Calculated properties

Task: estimate the r2SCAN result for NiS2 in Pnnm.
Answer: computed smallest valence-to-conduction band separation at the same k-point 0.51 eV

Task: estimate the HSE06 result for Ca1 S2 Sn1 in P2₁/c.
Answer: computed smallest valence-to-conduction band separation at the same k-point 1.21 eV

Q: What does HSE06 give for K1 Lu1 O4 Sn1 in Pnma?
A: The computed smallest valence-to-conduction band separation at the same k-point is 3.67 eV.

Q: What does r2SCAN give for magnesium dimolybdate (MgMo₂O₇) in P2₁/c?
A: The computed smallest valence-to-conduction band separation at the same k-point is 4.05 eV.

Q: What does HSE06+D3 give for boron nitride (BN) in F4̄3m?
A: The computed smallest valence-to-conduction band separation at the same k-point is 10.72 eV, the crystallographic density D_x is 3.59 g/cm³ and the energy relative to competing phases is -1230 meV per atom.
In the lab, BN (F-43m) shows a density of 3.49 g/cm³ (cubic (c-BN)). In the lab, BN (hexagonal layered, P63/mmc) shows a smallest direct gap of 6.36 eV (film, 300 K, photocurrent excitation spectroscopy).

Q: What does HSE06 give for La2S3 in Pnma?
A: The computed smallest valence-to-conduction band separation at the same k-point is 1.73 eV.
When La2S3 (γ, Th3P4-defect structure, I-43d) is measured, the optical gap is 2.8 eV.

Task: estimate the HSE06 result for LiSbClF5 in P1.
Answer: computed smallest valence-to-conduction band separation at the same k-point 5.26 eV

Q: What does HSE06 give for Ca3 N8 Ta2 Zr2 in C2/m?
A: The computed smallest valence-to-conduction band separation at the same k-point is 1.93 eV.

Q: What does HSE06 give for Bi1 Cd2 Ga1 O6 in R3?
A: The computed smallest valence-to-conduction band separation at the same k-point is 1.21 eV.

Q: What does r2SCAN give for 1:2 ordered perovskite barium magnesium niobate?
A: The computed smallest valence-to-conduction band separation at the same k-point is 3.50 eV.

Task: estimate the r2SCAN result for Li2AlON in P63mc.
Answer: computed smallest valence-to-conduction band separation at the same k-point 4.90 eV

Q: What does r2SCAN+rVV10 give for Ba1 Na2 Te2 in P3̄m1?
A: The computed smallest valence-to-conduction band separation at the same k-point is 3.04 eV.

Q: What does HSE06 give for PbHfF8 in Cmmm?
A: The computed smallest valence-to-conduction band separation at the same k-point is 4.39 eV.

Task: estimate the r2SCAN result for lithium selenate (Li₂SeO₄) in I4̄2d.
Answer: computed smallest valence-to-conduction band separation at the same k-point 4.75 eV

Task: estimate the HSE06 result for N4 Si2 Ti1 in P3̄m1.
Answer: computed smallest valence-to-conduction band separation at the same k-point 2.73 eV

Q: What does HSE06+D3 give for Bi1 K2 Li1 in P6₃/mmc?
A: The computed smallest valence-to-conduction band separation at the same k-point is 0.78 eV, the crystallographic density D_x is 3.75 g/cm³ and the energy relative to competing phases is 56 meV per atom.

Task: estimate the PBEsol result for double perovskite strontium aluminum niobate.
Answer: computed smallest valence-to-conduction band separation at the same k-point 3.05 eV

Q: What does HSE06 give for antiferroelectric orthorhombic lead hafnate?
A: The computed smallest valence-to-conduction band separation at the same k-point is 3.82 eV.
When it is measured, the band gap is 3.4 eV (perovskite, optical measurement).

Q: What does HSE06 give for Zn3SbI3 in Amm2?
A: The computed smallest valence-to-conduction band separation at the same k-point is 1.86 eV.

Q: What does HSE06 give for ZrGe2N4 in R-3m?
A: The computed smallest valence-to-conduction band separation at the same k-point is 2.42 eV.

Task: estimate the HSE06 result for Sc4O4SeS in P63/mmc.
Answer: computed smallest valence-to-conduction band separation at the same k-point 2.85 eV

Q: What does HSE06 give for Ge1 Hg1 Mg1 S4 in I4̄?
A: The computed smallest valence-to-conduction band separation at the same k-point is 2.67 eV.

Task: estimate the PBEsol result for Bi1 F7 Pb2 in Imm2.
Answer: computed smallest valence-to-conduction band separation at the same k-point 4.44 eV

Q: What does r2SCAN+U give for 2H-strontium cobaltite?
A: The computed smallest valence-to-conduction band separation at the same k-point is 1.43 eV.

Q: What does r2SCAN+rVV10 give for tin selenide (SnSe) in Cmc2₁?
A: The computed smallest valence-to-conduction band separation at the same k-point is 0.95 eV.
When SnSe (orthorhombic (GeS-type, Pnma)) is measured, the smallest direct gap is 1.07 eV (single crystal, 20 K, photoreflectance).

Q: What does r2SCAN give for F6 Na1 V1 in R3̄?
A: The computed smallest valence-to-conduction band separation at the same k-point is 3.73 eV.

Q: What does HSE06 give for KLi2TaTe4 in I-42m?
A: The computed smallest valence-to-conduction band separation at the same k-point is 1.53 eV.

Task: estimate the HSE06 result for beta-lead(II) oxide.
Answer: computed smallest valence-to-conduction band separation at the same k-point 3.26 eV
As measured, PbO (P4/nmm) has a smallest direct gap of 2.84 eV (300 K, optical absorption).

Task: estimate the HSE06 result for cesium hydrosulfide (CsHS) in I4/m.
Answer: computed smallest valence-to-conduction band separation at the same k-point 4.56 eV

Q: What does HSE06 give for Li3ScBr6 in C2?
A: The computed smallest valence-to-conduction band separation at the same k-point is 4.46 eV, the crystallographic density D_x is 3.53 g/cm³ and the energy relative to competing phases is 35 meV per atom.

Q: What does HSE06 give for Cl1 In1 O2 Pb1 in I4mm?
A: The computed smallest valence-to-conduction band separation at the same k-point is 2.12 eV.

Q: What does HSE06 give for Ba1 O5 Pd1 Sm2 in P4/mbm (remark: 4f levels left out)?
A: The computed smallest valence-to-conduction band separation at the same k-point is 4.13 eV.